DFT results

1. Zr3TiN4 [Pm-3m]: PET-OMAD-S (machine-learned potential) shear modulus (VRH average) 135.4 GPa, aggregate Young's modulus Y (VRH) 342.0 GPa, highest zone-center phonon frequency of the computed cell 528.6 1/cm, energy of mixing ΔE_mix (reference states: TiN and ZrN, both in space group Fm-3m) 51.50 meV atom⁻¹, ν (Hill average) 0.263, longitudinal acoustic velocity (polycrystalline average) 7.774 km s⁻¹
2. CaCdO2 [No. 123]: PET-OMAD-S (machine-learned potential) shear modulus (VRH average) 63.55 GPa, aggregate Young's modulus Y (VRH) 162.6 GPa, highest zone-center phonon frequency of the computed cell 395.5 1/cm, energy of mixing ΔE_mix (reference states: CdO and CaO, both in space group Fm-3m) -14.33 meV atom⁻¹, ν (Hill average) 0.279, longitudinal acoustic velocity (polycrystalline average) 5.982 km s⁻¹
3. chalcopyrite silver aluminum ditelluride: PBEsol shear modulus (VRH average) 17.55 GPa, aggregate Young's modulus Y (VRH) 47.15 GPa, C11 66.17 GPa, C12 42.30 GPa, C13 42.97 GPa
4. InBP2 [No. 115]: PET-OMAD-S (machine-learned potential) shear modulus (VRH average) 55.16 GPa, aggregate Young's modulus Y (VRH) 139.9 GPa, C11 170.8 GPa, C12 56.06 GPa, C13 65.05 GPa, C33 192.3 GPa
5. SnSi2 [No. 156]: PET-OMAD-S (machine-learned potential) shear modulus (VRH average) 32.91 GPa, aggregate Young's modulus Y (VRH) 84.43 GPa, C11 113.5 GPa, C12 42.95 GPa, C13 35.98 GPa, C33 126.3 GPa
6. Ti2YN [No. 194]: PET-OMat-S (machine-learned potential) shear modulus (VRH average) 32.39 GPa, aggregate Young's modulus Y (VRH) 86.16 GPa, C11 147.8 GPa, C12 76.76 GPa, C13 36.91 GPa, C33 165.3 GPa
7. cubic zinc monosulfide: PET-OMAD-S (machine-learned potential) shear modulus (VRH average) 33.33 GPa, aggregate Young's modulus Y (VRH) 87.21 GPa, C11 102.4 GPa, C12 62.39 GPa, C44 46.96 GPa, ν (Hill average) 0.308; vs experiment: shear modulus 31.5 GPa (cubic), Young's modulus 74 GPa (polycrystal, CVD, treated at high temperature and pressure), C11 107.9 GPa (cubic, single crystal, 298 K), C12 62.7 GPa (zinc blende), C44 46.1 GPa (at room temperature, on a single crystal), Poisson's ratio 0.29 (sphalerite, CVD material)
8. ordered Ga0.5Al0.5N [No. 115]: PET-OMAD-S (machine-learned potential) shear modulus (VRH average) 106.2 GPa, aggregate Young's modulus Y (VRH) 267.8 GPa, C11 357.1 GPa, C12 59.97 GPa, C13 145.9 GPa, C33 267.1 GPa
9. HfNbB4 [No. 47]: PET-OMAD-S (machine-learned potential) shear modulus (VRH average) 201.7 GPa, aggregate Young's modulus Y (VRH) 476.2 GPa, highest zone-center phonon frequency of the computed cell 782.4 1/cm, energy of mixing ΔE_mix (reference states: HfB2 and NbB2, both in space group P6/mmm) -13.29 meV atom⁻¹, ν (Hill average) 0.180, longitudinal acoustic velocity (polycrystalline average) 7.465 km s⁻¹; vs experiment: Nb0.5Hf0.5B2 (alloy, P6/mmm): Young's modulus 586 GPa (97.4% dense, micro-indentation at 3 N)
10. 2H-stannic sulfide [No. 164]: PBE+D3(BJ) shear modulus (VRH average) 23.49 GPa, aggregate Young's modulus Y (VRH) 58.05 GPa, C11 127.2 GPa, C12 33.38 GPa, C13 14.44 GPa
11. TlBiTeSe [No. 12]: PBEsol shear modulus (VRH average) 21.29 GPa, aggregate Young's modulus Y (VRH) 53.86 GPa, highest zone-center phonon frequency of the computed cell 136.3 1/cm, energy of mixing ΔE_mix (reference states: TlBiSe2 and TlBiTe2, both in space group R-3m) 5.120 meV atom⁻¹, ν (Hill average) 0.265, longitudinal acoustic velocity (polycrystalline average) 2.834 km s⁻¹
12. B2NP [P3m1], +5.4% shear strain between [11-20] and [1-100]: PBEsol shear modulus (VRH average) 175.1 GPa, aggregate Young's modulus Y (VRH) 411.7 GPa, elastic strain energy 14.49 meV atom⁻¹, shear stress τ 9.611 GPa, ν (Hill average) 0.176, longitudinal acoustic velocity (polycrystalline average) 11.82 km s⁻¹
13. La2Se3 [P-3m1]: PBEsol shear modulus (VRH average) 16.23 GPa, aggregate Young's modulus Y (VRH) 44.07 GPa, C11 84.52 GPa, C12 54.96 GPa, C13 47.27 GPa
14. GaSb (gallium(III) antimonide), (001) in-plane biaxial strain of -3.6%: PBEsol shear modulus (VRH average) 31.47 GPa, aggregate Young's modulus Y (VRH) 80.89 GPa, elastic strain energy 21.75 meV atom⁻¹, average of the two in-plane principal stresses (tension taken as positive) -3.496 GPa, ν (Hill average) 0.285, longitudinal acoustic velocity (polycrystalline average) 4.245 km s⁻¹; vs experiment: unstrained GaSb (F-43m): shear modulus 34 GPa (polycrystal, 298 K), longitudinal speed of sound 4.26 km/s (298 K); unstrained GaSb (cubic, F-43m): Young's modulus 76 GPa (298 K); unstrained GaSb (zincblende, F-43m): Poisson's ratio 0.31
15. Ga2AlSbAs2 [No. 119]: PBEsol shear modulus (VRH average) 36.85 GPa, aggregate Young's modulus Y (VRH) 92.58 GPa, C11 121.0 GPa, C12 24.14 GPa, C13 46.20 GPa
16. zinc-blende LiI [F-43m]: LDA shear modulus (VRH average) 5.08 GPa, aggregate Young's modulus Y (VRH) 13.99 GPa, relative energy (rocksalt phase = 0) 22.25 meV atom⁻¹, ν (Hill average) 0.376, longitudinal acoustic velocity (polycrystalline average) 2.624 km s⁻¹; vs experiment: LiI (NaCl structure, Fm-3m): Young's modulus 27.45 GPa (polycrystal, 298 K, Voigt-Reuss-Hill average of single-crystal constants, from single-crystal elastic constants), Poisson's ratio 0.262 (polycrystal, 298 K, Voigt-Reuss-Hill average of single-crystal constants, from single-crystal elastic constants), longitudinal speed of sound 2.844 km/s (polycrystal, derived from elastic constants and density, VRH average); LiI (rock salt, Fm-3m): shear modulus 10.89 GPa (single crystal, 295 K, Hill average of single-crystal constants, ultrasonic pulse)
17. rocksalt calcium monoselenide [No. 225], under 4 GPa: PET-OMAD-S (machine-learned potential) shear modulus (VRH average) 37.90 GPa, aggregate Young's modulus Y (VRH) 95.79 GPa, C11 157.5 GPa, C12 22.59 GPa, C44 25.24 GPa, ν (Hill average) 0.264
18. ordered Mg0.5Zn0.5O [No. 156]: PBEsol shear modulus (VRH average) 42.41 GPa, aggregate Young's modulus Y (VRH) 114.9 GPa, C11 198.4 GPa, C12 113.8 GPa, C13 99.94 GPa
19. cooperite (platinous sulfide), under 10 GPa: PBEsol shear modulus (VRH average) 25.71 GPa, aggregate Young's modulus Y (VRH) 73.85 GPa, C11 252.4 GPa, C12 101.0 GPa, C13 196.0 GPa
20. ScGa2AlN4 [No. 65]: MACE-MPA-0 (machine-learned potential) shear modulus (VRH average) 107.6 GPa, aggregate Young's modulus Y (VRH) 273.3 GPa, ν (Hill average) 0.270, longitudinal acoustic velocity (polycrystalline average) 7.814 km s⁻¹, transverse acoustic velocity v_T in polycrystalline form 4.386 km s⁻¹, Debye temperature from elastic wave velocities 676.2 K
21. CrMo3 [No. 225]: PET-OMAD-S (machine-learned potential) shear modulus (VRH average) 88.01 GPa, aggregate Young's modulus Y (VRH) 236.8 GPa, highest zone-center phonon frequency of the computed cell 243.9 1/cm, alloy formation energy referenced to the Im-3m phases of chromium and molybdenum 55.43 meV atom⁻¹, ν (Hill average) 0.346, longitudinal acoustic velocity (polycrystalline average) 6.161 km s⁻¹
22. rock-salt ZrN [Fm-3m]: PET-OMAD-S (machine-learned potential) shear modulus (VRH average) 134.1 GPa, aggregate Young's modulus Y (VRH) 339.0 GPa, C11 530.3 GPa, C12 94.74 GPa, C44 95.85 GPa, ν (Hill average) 0.265; vs experiment: shear modulus 153 GPa (rock salt, average shear modulus), Young's modulus 510 GPa (fcc), C11 471 GPa (295 K, neutron scattering), C12 88 GPa (295 K, neutron scattering), C44 138 GPa (295 K, neutron scattering), Poisson's ratio 0.25
23. ordered Sn0.25Si0.75 [No. 160]: PBEsol shear modulus (VRH average) 44.64 GPa, aggregate Young's modulus Y (VRH) 111.5 GPa, C11 135.9 GPa, C12 44.74 GPa, C13 36.97 GPa, C33 155.6 GPa
24. InAg2Sb [No. 187]: PET-MAD-S 1.6 (machine-learned potential) shear modulus (VRH average) 8.71 GPa, aggregate Young's modulus Y (VRH) 24.97 GPa, C11 71.42 GPa, C12 70.55 GPa, C13 40.75 GPa, C33 120.4 GPa